Relaxed structures from a DFT study of Ru on Sc's site in Sc2O3 (Ia-3)

They can include metastable forms and reference structures, such as a clean host or a free molecule. Learned potentials proposed many of the starting structures, and made any amorphous part.

A periodic cell (O48RuSc31, charge +5), relaxed in r2SCAN with forces of up to 0.10 eV/Å left:
80
Lattice="0 0 -9.8336 0 9.8336 0 9.8336 0 0" pbc="T T T"
O 6.316 3.649 -8.886
O 1.385 6.294 -8.861
O 8.518 8.552 -8.883
O 3.295 1.155 -8.716
O 8.879 1.393 -8.561
O 0.915 3.585 -8.568
O 5.822 6.356 -8.558
O 6.159 0.957 -8.446
O 3.623 3.906 -8.438
O 8.525 5.867 -8.429
O 3.924 8.586 -8.433
O 1.43 9.024 -8.325
Sc 4.986 2.524 -7.722
Sc 9.774 7.311 -7.676
Ru 2.821 0.005 -7.372
Sc 7.724 0 -7.378
Sc 2.107 4.916 -7.381
Sc 7.032 4.92 -7.375
Sc 9.768 2.529 -7.082
Sc 4.978 7.311 -7.032
O 1.427 0.81 -6.437
O 3.928 1.25 -6.32
O 8.525 3.971 -6.324
O 3.62 5.925 -6.317
O 6.157 8.878 -6.309
O 5.824 3.483 -6.196
O 0.914 6.245 -6.189
O 8.879 8.438 -6.194
O 3.289 8.677 -6.038
O 8.519 1.281 -5.875
O 1.384 3.536 -5.901
O 6.31 6.187 -5.867
Sc 5.022 0.012 -4.852
Sc 2.472 2.135 -4.86
Sc 7.391 2.789 -4.916
Sc 4.919 4.921 -4.904
Sc 9.809 4.879 -4.903
Sc 2.383 6.949 -4.881
Sc 7.388 7.686 -4.911
Sc 9.786 9.792 -4.866
O 6.331 1.268 -3.989
O 3.519 3.62 -3.986
O 8.449 6.189 -3.978
O 1.446 8.543 -4.003
O 0.968 1.392 -3.664
O 3.658 0.925 -3.569
O 8.878 3.504 -3.634
O 3.96 6.318 -3.637
O 5.868 8.442 -3.631
O 6.194 3.966 -3.538
O 1.285 5.839 -3.525
O 8.572 8.879 -3.515
Sc 4.928 2.473 -2.796
Sc 9.829 7.348 -2.778
Sc 2.146 0 -2.462
Sc 2.815 4.916 -2.459
Sc 7.701 4.918 -2.461
Sc 7.064 9.831 -2.458
Sc 9.828 2.485 -2.145
Sc 4.925 7.361 -2.123
O 8.572 0.956 -1.406
O 1.285 3.994 -1.395
O 6.195 5.868 -1.383
O 3.656 8.909 -1.357
O 5.865 1.389 -1.288
O 3.963 3.516 -1.282
O 8.879 6.331 -1.289
O 0.97 8.445 -1.262
O 1.445 1.29 -0.922
O 8.447 3.643 -0.947
O 3.518 6.214 -0.933
O 6.327 8.565 -0.928
Sc 9.791 0.04 -0.052
Sc 2.47 7.704 -0.054
Sc 5.014 9.822 -0.066
Sc 7.388 2.146 -0.013
Sc 2.383 2.881 -0.043
Sc 4.919 4.917 -0.018
Sc 9.809 4.953 -0.016
Sc 7.391 7.042 -0.006

A periodic cell (O48RuSc31, charge +4, atomic moments summing to 1 μB), relaxed in r2SCAN with forces of up to 0.14 eV/Å left:
80
Lattice="0 0 -9.8336 0 9.8336 0 9.8336 0 0" pbc="T T T"
O 6.314 3.639 -8.88
O 1.382 6.274 -8.863
O 8.51 8.545 -8.884
O 3.268 1.157 -8.692
O 8.883 1.389 -8.557
O 0.916 3.571 -8.564
O 5.831 6.335 -8.558
O 3.953 8.558 -8.471
O 6.165 0.953 -8.443
O 3.623 3.895 -8.434
O 8.53 5.861 -8.428
O 1.422 8.998 -8.35
Sc 4.976 2.503 -7.695
Sc 9.778 7.311 -7.684
Ru 2.782 0.001 -7.37
Sc 2.109 4.912 -7.377
Sc 7.027 4.915 -7.374
Sc 7.725 9.83 -7.376
Sc 9.775 2.518 -7.07
Sc 4.97 7.327 -7.054
O 1.421 0.836 -6.4
O 3.95 1.274 -6.281
O 8.529 3.967 -6.321
O 3.621 5.925 -6.318
O 6.163 8.877 -6.309
O 5.833 3.494 -6.192
O 0.914 6.252 -6.19
O 8.882 8.437 -6.195
O 3.259 8.663 -6.062
O 8.511 1.281 -5.868
O 1.381 3.554 -5.89
O 6.311 6.189 -5.87
Sc 5.014 0.03 -4.874
Sc 2.48 2.13 -4.871
Sc 7.392 2.795 -4.913
Sc 4.926 4.926 -4.904
Sc 9.814 4.882 -4.903
Sc 2.384 6.952 -4.881
Sc 7.38 7.688 -4.913
Sc 9.791 9.792 -4.866
O 6.331 1.27 -3.991
O 3.529 3.624 -3.985
O 8.449 6.192 -3.973
O 1.438 8.538 -3.997
O 0.967 1.385 -3.658
O 3.66 0.927 -3.555
O 8.883 3.502 -3.633
O 3.962 6.319 -3.638
O 5.863 8.445 -3.632
O 6.203 3.967 -3.533
O 1.288 5.837 -3.523
O 8.567 8.88 -3.514
Sc 4.93 2.47 -2.795
Sc 9.83 7.352 -2.778
Sc 2.821 4.911 -2.459
Sc 7.711 4.914 -2.459
Sc 2.146 9.829 -2.461
Sc 7.054 9.829 -2.457
Sc 9.83 2.475 -2.14
Sc 4.929 7.357 -2.125
O 8.569 0.948 -1.404
O 1.288 3.988 -1.394
O 6.202 5.858 -1.384
O 3.66 8.899 -1.367
O 5.862 1.384 -1.287
O 3.964 3.507 -1.279
O 8.885 6.324 -1.285
O 0.97 8.442 -1.259
O 1.438 1.285 -0.922
O 8.449 3.634 -0.946
O 3.528 6.203 -0.933
O 6.33 8.555 -0.927
Sc 9.793 0.032 -0.049
Sc 7.381 2.137 -0.006
Sc 2.384 2.871 -0.041
Sc 4.926 4.903 -0.015
Sc 9.813 4.942 -0.014
Sc 7.392 7.029 -0.005
Sc 2.484 7.701 -0.04
Sc 5.012 9.798 -0.045

A periodic cell (O48RuSc31, charge -3, atomic moments summing to 1.9 μB), relaxed in r2SCAN with forces of up to 0.16 eV/Å left:
80
Lattice="0 0 -9.8336 0 9.8336 0 9.8336 0 0" pbc="T T T"
Sc 4.906 4.875 -9.815
Sc 9.823 4.915 -9.814
Sc 7.389 7.021 -9.794
Sc 2.43 7.738 -9.819
Sc 4.923 9.819 -9.832
Ru 0.319 0.723 -9.749
Sc 2.349 2.739 -9.742
O 3.574 1.272 -8.866
O 6.303 3.597 -8.888
O 1.395 6.2 -8.898
O 8.305 8.464 -8.745
O 5.851 6.269 -8.52
O 4.028 8.426 -8.533
O 6.185 0.893 -8.439
O 8.706 1.532 -8.4
O 0.894 3.637 -8.45
O 3.621 3.951 -8.402
O 8.535 5.804 -8.427
O 1.356 8.773 -8.327
Sc 4.939 2.425 -7.729
Sc 9.814 7.407 -7.746
Sc 2.096 4.932 -7.369
Sc 7.036 4.867 -7.371
Sc 2.794 9.819 -7.404
Sc 7.723 9.815 -7.379
Sc 0.043 2.404 -7.029
Sc 4.932 7.359 -7.015
O 1.31 0.906 -6.272
O 8.546 3.961 -6.269
O 3.648 5.833 -6.295
O 6.216 8.863 -6.294
O 3.996 1.38 -6.198
O 5.869 3.492 -6.18
O 0.933 6.283 -6.2
O 8.902 8.414 -6.165
O 8.459 1.265 -5.786
O 1.424 3.613 -5.821
O 6.322 6.171 -5.837
O 3.545 8.511 -5.843
Sc 2.463 2.07 -4.904
Sc 7.416 2.785 -4.873
Sc 0.009 4.879 -4.898
Sc 4.926 4.882 -4.9
Sc 2.457 6.981 -4.928
Sc 7.396 7.696 -4.904
Sc 4.933 9.812 -4.932
Sc 9.83 9.808 -4.899
O 1.376 8.481 -4.059
O 6.301 1.269 -3.981
O 3.528 3.601 -3.958
O 8.445 6.172 -3.971
O 0.943 1.341 -3.668
O 3.658 0.888 -3.57
O 8.923 3.51 -3.597
O 3.989 6.279 -3.612
O 5.858 8.399 -3.638
O 6.207 3.951 -3.499
O 1.306 5.816 -3.518
O 8.546 8.849 -3.504
Sc 4.891 2.421 -2.784
Sc 0.026 7.36 -2.783
Sc 2.169 9.717 -2.511
Sc 7.032 9.822 -2.451
Sc 2.82 4.891 -2.403
Sc 7.744 4.887 -2.433
Sc 4.946 7.34 -2.09
Sc 0.107 2.375 -2.045
O 8.46 1.046 -1.546
O 6.206 5.819 -1.375
O 1.092 8.312 -1.379
O 3.697 8.848 -1.405
O 1.858 1.357 -1.26
O 5.811 1.354 -1.29
O 4.008 3.531 -1.28
O 1.303 4.023 -1.327
O 8.885 6.316 -1.278
O 8.426 3.667 -0.919
O 3.543 6.189 -0.912
O 6.335 8.519 -0.944
Sc 7.436 2.076 -0.043

A periodic cell (O48RuSc31, charge -3), relaxed in r2SCAN with forces of up to 0.14 eV/Å left:
80
Lattice="0 0 -9.8336 0 9.8336 0 9.8336 0 0" pbc="T T T"
Sc 4.936 0.001 -9.828
Ru 0.316 0.723 -9.768
Sc 7.443 2.1 -9.818
Sc 4.891 4.866 -9.812
Sc 9.824 4.947 -9.824
Sc 7.376 7.008 -9.794
Sc 2.294 2.7 -9.736
O 3.565 1.275 -8.867
O 6.304 3.606 -8.867
O 1.394 6.265 -8.873
O 8.267 8.434 -8.728
O 0.865 3.671 -8.455
O 5.84 6.266 -8.516
O 4.017 8.44 -8.52
O 1.303 8.975 -8.479
O 6.157 0.903 -8.414
O 8.67 1.437 -8.367
O 3.599 3.95 -8.406
O 8.544 5.818 -8.424
Sc 9.813 7.461 -7.78
Sc 4.918 2.436 -7.72
Sc 2.804 0.001 -7.404
Sc 2.086 4.941 -7.373
Sc 7.036 4.882 -7.362
Sc 7.699 9.795 -7.363
Sc 0.038 2.385 -7.066
Sc 4.924 7.359 -7.008
O 1.307 0.907 -6.282
O 8.54 3.941 -6.29
O 3.644 5.828 -6.292
O 6.201 8.852 -6.268
O 3.995 1.378 -6.19
O 5.859 3.499 -6.176
O 0.92 6.301 -6.219
O 8.899 8.412 -6.165
O 8.45 1.263 -5.779
O 1.421 3.606 -5.838
O 6.314 6.176 -5.828
O 3.538 8.513 -5.843
Sc 2.456 2.068 -4.899
Sc 7.409 2.779 -4.882
Sc 0.003 4.867 -4.931
Sc 4.922 4.88 -4.891
Sc 2.452 6.976 -4.935
Sc 7.39 7.699 -4.893
Sc 4.933 9.811 -4.907
Sc 9.831 9.814 -4.908
O 1.358 8.47 -4.101
O 3.525 3.598 -3.954
O 8.431 6.153 -3.995
O 6.326 1.26 -3.946
O 0.928 1.345 -3.678
O 3.654 0.882 -3.566
O 8.916 3.5 -3.602
O 1.309 5.773 -3.562
O 3.992 6.292 -3.606
O 5.889 8.425 -3.6
O 6.201 3.941 -3.496
O 8.561 8.864 -3.487
Sc 4.889 2.413 -2.772
Sc 0.025 7.311 -2.83
Sc 2.145 9.679 -2.504
Sc 2.826 4.902 -2.402
Sc 7.734 4.881 -2.433
Sc 7.095 9.833 -2.409
Sc 0.14 2.413 -2.063
Sc 4.956 7.35 -2.082
O 1.198 8.101 -1.481
O 8.602 1.031 -1.366
O 6.199 5.815 -1.374
O 3.718 8.868 -1.397
O 1.871 1.332 -1.304
O 5.883 1.374 -1.276
O 4.006 3.522 -1.282
O 1.305 4.032 -1.331
O 8.863 6.316 -1.293
O 8.427 3.678 -0.912
O 3.559 6.19 -0.901
O 6.349 8.533 -0.934
Sc 2.453 7.75 -0.006

A periodic cell (O48RuSc31, charge -5), relaxed in r2SCAN with forces of up to 0.20 eV/Å left:
80
Lattice="0 0 -9.8336 0 9.8336 0 9.8336 0 0" pbc="T T T"
Sc 2.332 7.756 -9.801
O 6.303 3.595 -8.959
O 3.511 1.29 -8.888
O 1.461 6.121 -8.912
O 0.999 3.484 -8.551
O 7.938 8.417 -8.561
O 3.659 3.986 -8.459
O 8.542 5.732 -8.511
O 5.803 6.235 -8.538
O 4.003 8.439 -8.545
O 6.141 0.939 -8.45
O 8.722 1.622 -8.412
O 1.375 8.788 -8.263
Sc 9.727 7.434 -7.877
Sc 4.922 2.454 -7.766
Sc 7.023 4.893 -7.458
Sc 7.704 0.099 -7.388
Sc 2.119 4.923 -7.401
Sc 2.825 9.809 -7.385
Sc 4.964 7.386 -7.062
Sc 0 2.482 -7.033
O 1.327 0.986 -6.353
O 8.546 4.011 -6.302
O 3.647 5.853 -6.336
O 0.934 6.305 -6.253
O 6.202 8.925 -6.278
O 4.017 1.4 -6.206
O 5.868 3.518 -6.242
O 8.924 8.473 -6.215
O 6.326 6.203 -5.89
O 8.498 1.33 -5.787
O 1.421 3.655 -5.849
O 3.565 8.533 -5.849
Sc 2.485 2.114 -4.955
Sc 2.421 7.025 -4.961
Sc 7.404 7.754 -4.966
Sc 0.037 9.827 -4.98
Sc 7.399 2.803 -4.914
Sc 4.939 4.921 -4.947
Sc 0.009 4.969 -4.936
Sc 4.965 9.823 -4.881
O 1.393 8.548 -4.075
O 6.306 1.302 -4.033
O 3.555 3.625 -4.007
O 8.41 6.208 -4.033
O 0.971 1.412 -3.714
O 8.934 3.537 -3.657
O 3.99 6.304 -3.672
O 8.544 8.936 -3.669
O 3.651 0.942 -3.559
O 6.207 3.954 -3.565
O 1.323 5.837 -3.575
O 5.891 8.408 -3.613
Sc 4.964 2.398 -2.825
Sc 9.718 7.458 -2.744
Sc 2.113 0.016 -2.484
Sc 7.758 4.849 -2.477
Sc 2.825 4.936 -2.48
Sc 7.214 9.628 -2.25
Sc 0.08 2.438 -2.131
Sc 4.886 7.382 -2.103
O 8.54 1.14 -1.614
O 6.218 5.815 -1.474
O 9.025 6.021 -1.462
O 1.146 8.373 -1.467
O 1.353 4.022 -1.395
O 3.634 8.92 -1.424
O 5.851 1.311 -1.315
O 4.028 3.526 -1.328
O 1.604 1.397 -1.138
O 3.528 6.208 -0.961
O 8.469 3.6 -0.933
O 6.14 8.448 -0.882
Ru 9.275 8.808 -0.327
Sc 7.542 7.045 -0.165
Sc 7.459 2.034 -0.056
Sc 2.484 2.796 -0.045
Sc 0.031 4.882 -0.02
Sc 4.952 4.932 -0.034
Sc 4.893 9.806 -0.019

A periodic cell (O48RuSc31, charge -5), relaxed in r2SCAN with forces of up to 0.15 eV/Å left:
80
Lattice="0 0 -9.8336 0 9.8336 0 9.8336 0 0" pbc="T T T"
Sc 4.911 4.863 -9.814
Sc 9.817 4.911 -9.827
Sc 7.379 7.007 -9.803
Sc 2.409 7.746 -9.798
Sc 2.303 2.745 -9.681
Ru 0.504 1.04 -9.581
O 3.69 1.329 -8.944
O 6.33 3.589 -8.885
O 1.388 6.198 -8.917
O 8.261 8.412 -8.717
O 5.831 6.273 -8.522
O 4.018 8.476 -8.538
O 6.209 0.879 -8.427
O 8.695 1.431 -8.36
O 0.833 3.781 -8.379
O 3.633 3.978 -8.378
O 8.508 5.787 -8.447
O 1.342 8.67 -8.253
Sc 4.966 2.419 -7.744
Sc 9.787 7.376 -7.732
Sc 2.674 0.135 -7.553
Sc 7.03 4.863 -7.37
Sc 2.098 4.954 -7.37
Sc 7.731 9.782 -7.365
Sc 0.135 2.343 -7.106
Sc 4.896 7.392 -7.024
O 8.531 3.957 -6.277
O 3.647 5.85 -6.282
O 6.199 8.853 -6.288
O 1.31 0.863 -6.19
O 3.971 1.392 -6.225
O 5.863 3.495 -6.177
O 0.92 6.271 -6.197
O 8.885 8.389 -6.142
O 8.456 1.247 -5.767
O 1.446 3.592 -5.813
O 6.301 6.172 -5.841
O 3.533 8.512 -5.841
Sc 4.89 9.809 -4.96
Sc 2.449 2.045 -4.88
Sc 7.431 2.774 -4.888
Sc 0.013 4.833 -4.917
Sc 4.915 4.877 -4.903
Sc 2.451 6.999 -4.936
Sc 7.374 7.685 -4.897
Sc 9.816 9.808 -4.867
O 1.359 8.471 -4.06
O 6.282 1.266 -4
O 3.528 3.595 -3.957
O 8.438 6.15 -4.003
O 3.648 0.868 -3.569
O 0.927 1.329 -3.641
O 8.915 3.503 -3.604
O 1.31 5.79 -3.552
O 3.985 6.285 -3.607
O 5.838 8.398 -3.643
O 6.201 3.946 -3.512
O 8.527 8.811 -3.499
Sc 4.885 2.411 -2.783
Sc 0.024 7.317 -2.815
Sc 7.731 4.884 -2.453
Sc 2.139 9.706 -2.453
Sc 7.03 9.829 -2.464
Sc 2.83 4.903 -2.39
Sc 4.935 7.351 -2.081
Sc 0.13 2.385 -1.985
O 8.482 1.017 -1.602
O 6.195 5.82 -1.389
O 1.143 8.168 -1.433
O 3.708 8.861 -1.397
O 1.924 1.402 -1.298
O 5.847 1.359 -1.303
O 4.051 3.564 -1.306
O 1.313 4.083 -1.333
O 8.856 6.32 -1.299
O 6.347 8.512 -0.961
O 8.381 3.694 -0.946
O 3.558 6.199 -0.889
Sc 7.538 2.045 -0.051
Sc 4.959 9.829 0

A periodic cell (O48RuSc31, charge -3, atomic moments summing to 2 μB), relaxed in r2SCAN with forces of up to 0.15 eV/Å left:
80
Lattice="0 0 -9.8336 0 9.8336 0 9.8336 0 0" pbc="T T T"
Sc 4.909 0 -9.824
Sc 2.465 7.721 -9.779
O 3.508 1.296 -8.871
O 6.314 3.624 -8.911
O 1.418 6.162 -8.888
O 8.239 8.459 -8.677
O 8.779 1.51 -8.503
O 0.975 3.507 -8.548
O 8.562 5.811 -8.476
O 5.854 6.302 -8.541
O 4.028 8.455 -8.519
O 6.169 0.952 -8.433
O 3.651 3.988 -8.442
O 1.346 8.778 -8.337
Sc 4.919 2.458 -7.729
Sc 9.82 7.409 -7.744
Sc 7.729 0.055 -7.393
Sc 2.116 4.915 -7.383
Sc 7.034 4.926 -7.414
Sc 2.788 9.816 -7.386
Sc 9.816 2.461 -7.059
Sc 4.946 7.387 -7.025
O 1.296 0.974 -6.34
O 8.547 4.006 -6.305
O 3.634 5.862 -6.31
O 6.21 8.918 -6.293
O 3.99 1.4 -6.196
O 5.862 3.531 -6.207
O 0.934 6.313 -6.216
O 8.927 8.455 -6.191
O 1.401 3.649 -5.854
O 6.323 6.208 -5.865
O 8.453 1.321 -5.829
O 3.535 8.547 -5.839
Sc 0.001 0.022 -4.937
Sc 4.933 0.004 -4.895
Sc 2.459 2.114 -4.928
Sc 7.389 2.813 -4.899
Sc 4.928 4.927 -4.916
Sc 0.007 4.954 -4.909
Sc 2.429 7.033 -4.916
Sc 7.392 7.761 -4.938
O 6.3 1.3 -3.988
O 3.533 3.635 -3.984
O 8.428 6.238 -3.977
O 1.364 8.561 -4.028
O 0.953 1.417 -3.683
O 8.919 3.554 -3.637
O 3.979 6.319 -3.631
O 5.862 8.426 -3.613
O 8.501 8.956 -3.636
O 3.624 0.93 -3.533
O 6.21 3.976 -3.522
O 1.3 5.857 -3.54
Sc 4.923 2.429 -2.809
Sc 9.755 7.499 -2.744
Sc 2.814 4.946 -2.455
Sc 7.761 4.909 -2.453
Sc 2.101 9.81 -2.434
Sc 7.087 9.761 -2.367
Sc 0.064 2.458 -2.123
Sc 4.909 7.391 -2.084
O 8.455 1.181 -1.63
O 1.322 4.021 -1.39
O 6.233 5.864 -1.42
O 1.194 8.198 -1.382
O 3.66 8.926 -1.389
O 5.81 1.369 -1.281
O 4.005 3.538 -1.296
O 8.946 6.22 -1.333
O 1.509 1.34 -1.066
O 8.458 3.657 -0.923
O 3.561 6.205 -0.924
O 6.221 8.51 -0.896
Ru 9.46 9.449 -0.441
Sc 7.485 7.092 -0.086
Sc 7.411 2.103 -0.028
Sc 2.461 2.786 -0.029
Sc 0.022 4.909 -0.009
Sc 4.953 4.934 -0.002

A periodic cell (O96RuSc63, charge -1), relaxed in r2SCAN:
160
Lattice="-9.8336 -9.8336 0 -9.8336 0 -9.8336 0 -9.8336 -9.8336" pbc="T T T"
O -11.268 -11.141 -18.691
O -13.814 -13.355 -18.378
O -16.032 -15.683 -18.263
Sc -12.642 -14.749 -17.214
Sc -11.918 -9.828 -17.233
Sc -14.745 -12.287 -16.855
Sc -9.828 -7.389 -16.87
O -16.036 -13.809 -16.139
O -13.458 -10.769 -16.141
O -8.54 -8.891 -16.129
O -15.683 -18.263 -16.031
O -13.81 -16.139 -16.035
O -10.763 -11.224 -16.024
O -18.264 -16.032 -15.683
O -13.351 -13.459 -15.69
O -11.215 -8.542 -15.671
Sc -12.287 -11.933 -14.754
Sc -12.287 -16.855 -14.744
Sc -14.746 -14.746 -14.746
Sc -17.215 -12.642 -14.749
Sc -9.831 -9.832 -14.749
Sc -7.373 -7.723 -14.747
O -13.356 -18.378 -13.813
O -16.14 -16.035 -13.809
O -11.225 -13.459 -13.811
O -8.438 -11.125 -13.807
O -13.357 -8.547 -13.812
O -10.77 -16.141 -13.458
O -15.69 -13.35 -13.459
O -13.812 -11.225 -13.46
O -8.892 -8.439 -13.454
O -10.769 -6.312 -13.46
O -13.459 -15.69 -13.351
O -18.378 -13.814 -13.355
O -8.547 -13.812 -13.356
O -11.12 -10.771 -13.35
O -6.207 -8.898 -13.355
Sc -14.749 -17.214 -12.641
Sc -9.834 -12.292 -12.643
Sc -11.933 -14.752 -12.287
Sc -16.855 -14.744 -12.287
Sc -12.643 -9.835 -12.292
Sc -7.729 -9.835 -12.291
Sc -2.797 -9.84 -12.279
Sc -11.944 -4.919 -12.294
Sc -9.828 -17.233 -11.917
Sc -14.753 -12.287 -11.933
Sc -4.92 -12.294 -11.943
Sc -9.832 -7.377 -11.939
O -11.142 -18.691 -11.267
O -8.542 -15.671 -11.215
O -13.459 -13.811 -11.225
O -16.024 -10.762 -11.224
O -6.213 -10.776 -11.229
O -11.12 -8.898 -11.227
O -8.542 -5.86 -11.23
O -10.77 -13.35 -11.119
O -18.692 -11.268 -11.141
O -8.899 -11.228 -11.12
O -3.997 -8.453 -11.125
O -13.807 -8.438 -11.125
O -5.855 -6.31 -11.12
O -10.776 -3.537 -11.127
O -11.225 -16.024 -10.763
O -16.141 -13.458 -10.769
O -6.313 -13.46 -10.768
O -13.35 -11.12 -10.771
O -3.538 -11.128 -10.776
O -8.44 -8.547 -10.769
O -11.229 -6.213 -10.776
Sc -7.389 -16.87 -9.828
Sc -9.832 -14.749 -9.83
Sc -12.293 -12.643 -9.833
Sc -17.233 -11.918 -9.828
Sc -7.377 -11.938 -9.832
Sc -14.749 -9.831 -9.832
Sc -9.834 -9.834 -9.834
Sc -4.919 -9.837 -9.835
Sc -12.291 -7.729 -9.835
Sc -2.435 -7.75 -9.839
Sc -7.375 -7.024 -9.834
Sc -9.836 -4.918 -9.836
Sc -4.917 -4.917 -9.834
Sc -12.279 -2.797 -9.839
O -8.439 -13.454 -8.891
O -11.228 -11.119 -8.898
O -16.129 -8.539 -8.891
O -6.318 -8.547 -8.896
O -13.355 -6.207 -8.899
O -3.527 -6.209 -8.898
O -8.443 -3.643 -8.905
O -8.892 -16.13 -8.54
O -13.813 -13.357 -8.547
O -15.671 -11.215 -8.542
O -5.861 -11.229 -8.542
O -10.769 -8.439 -8.547
O -0.975 -8.4 -8.526
O -8.897 -6.317 -8.548
O -11.126 -3.996 -8.452
O -11.125 -13.807 -8.437
O -8.547 -10.769 -8.44
O -13.455 -8.892 -8.438
O -3.644 -8.905 -8.443
O -6.208 -5.856 -8.442
O -8.526 -0.976 -8.4
Sc -9.835 -12.29 -7.729
Sc -14.748 -7.373 -7.724
Sc -4.915 -7.38 -7.734
Sc -9.839 -2.434 -7.749
Sc -7.724 -14.747 -7.373
Sc -16.871 -9.827 -7.388
Sc -11.939 -9.832 -7.376
Sc -7.025 -9.833 -7.375
Sc -7.735 -4.914 -7.38
Sc -2.813 -4.923 -7.38
Sc -9.833 -7.375 -7.024
Sc -4.919 -2.453 -7.026
O -13.46 -10.769 -6.312
O -8.548 -8.896 -6.317
O -11.121 -5.855 -6.311
O -1.289 -5.854 -6.312
O -6.209 -3.977 -6.316
O -8.899 -13.355 -6.207
O -10.776 -11.228 -6.213
O -5.856 -8.442 -6.208
O -3.978 -6.316 -6.208
O -8.898 -3.527 -6.209
O -6.311 -11.12 -5.855
O -11.23 -8.542 -5.86
O -8.442 -6.208 -5.856
O -3.528 -3.632 -5.858
O -6.312 -1.289 -5.854
Sc -12.295 -11.944 -4.92
Sc -9.837 -9.835 -4.918
Sc -4.917 -9.834 -4.917
Sc -7.38 -7.734 -4.914
Sc -2.453 -7.026 -4.918
Sc -9.834 -4.917 -4.917
Sc -4.922 -4.921 -4.921
Sc 0 -4.917 -4.917
Sc -7.381 -2.813 -4.923
Sc -4.917 0 -4.917
O -8.452 -11.126 -3.997
O -6.317 -6.208 -3.977
O -1.404 -3.635 -3.984
O -8.905 -8.444 -3.643
O -5.858 -3.528 -3.632
O -3.985 -1.404 -3.636
O -11.128 -10.776 -3.538
O -6.209 -8.898 -3.527
O -3.632 -5.858 -3.528
Sc -9.84 -12.279 -2.797
Sc -4.923 -7.38 -2.812
Sc -7.026 -4.918 -2.453
Sc -7.75 -9.839 -2.434
O -3.636 -3.984 -1.403
O -5.854 -6.312 -1.289
O -8.4 -8.526 -0.975
Sc -4.917 -4.917 0
Ru -0.001 0 0
